Computed values

[PBE] CaZn2Sb2 in P-3m1, (10-11) surface, 10.4 Å film: computed band-gap energy = 0.43 eV; vs observed: bulk CaZn2Sb2 (P-3m1): band gap 0.26 eV (polycrystal, thermal gap from the Seebeck maximum)
[MACE-MPA-0 (machine-learned potential)] Co3Au in Pm-3m, (111) surface, 4.2 Å film: surface formation energy = 1.42 J m⁻²
[LDA+U] HfTiO4(110) slab in Pmc21, 3.6 Å thick (remark: doubtful: it includes the strain energy of another functional's geometry): surface formation energy = 0.65 J m⁻²
[r²SCAN] MgNi2O4 in I41/a: maximum site-projected spin moment = 0.859 μB